{"formula": "AgAlO2 (silver aluminate)", "sg": "Pna21", "xc": "r2SCAN meta-GGA", "lattice parameter along the a axis [Å]": 5.393, "lattice parameter b [Å]": 6.970, "length of lattice vector c [Å]": 5.418, "density ρ [g/cm3]": 5.441, "mean nearest-neighbour distance [Å]": 1.904, "shortest O–X distance (X in the first shell) [Å]": 1.755, "experiment": "a = 5.431, b = 6.98, c = 5.375 Å (diffraction, on the paper's own axes)"}
{"formula": "Be3HgTe4", "sg": "P-43m", "case": "+1.5% biaxial strain in the (110) plane", "xc": "r2SCAN meta-GGA", "volume per atom [Å³/atom]": 26.1}
{"formula": "Cs2NaIrO6", "sg": "Fm-3m", "xc": "DFT (PBEsol)", "electron effective mass m* [m0]": 0.95}
{"formula": "Ba3GeS2O3", "sg": "R3m", "xc": "MACE-MPA-0 (machine-learned potential)", "volume per atom [Å³/atom]": 24.7}